DFT results

| crystal | symmetry | case | method | volume per atom [Å³ per atom] | measured |
|---|---|---|---|---|---|
| CsCl-type VRu | - | +4.5% uniaxial strain along [111] | LAK | 14.1 | unstrained VRu (Pm-3m): volume = 13.37 Å³/atom (diffraction) |
| Ba5Sb4O15 | P-3m1 | - | r2SCAN+D3(BJ) | 14.2 | - |
| orthorhombic C3 N1 Ti2 V2 | Cmmm | - | GGA-PBEsol | 9.2 | - |
| orthorhombic As3 S1 Sc4 | Cmmm | -2% biaxial strain in the (001) plane | GGA-PBEsol | 18.6 | - |
| zinc-blende SiGe | F-43m | at 4.5 GPa | Tersoff (force field) | 20.3 | - |
| rhombohedral Br6 Cd1 Na2 Sn1 | R3 | - | r²SCAN | 30.8 | - |
| monoclinic Mn1 Nb1 O7 Sc2 | Cm | - | GGA-PBEsol | 13.3 | - |
| tetragonal ordered Sc0.2Ga0.8N | I-4m2 | - | r²SCAN | 12.0 | - |
| tetragonal Ge1 Ta1 | I41md | - | TM | 17.5 | - |
| InTe | Fm-3m | - | rSCAN | 30.3 | volume = 29.22 Å³/atom (diffraction) |
| orthorhombic Au1 Ga2 In1 La1 | Imm2 | - | PBEsol+D3 | 21.1 | - |
| Cd5ZnSe2Te4 | P3m1 | - | Stillinger-Weber (force field) | 30.8 | - |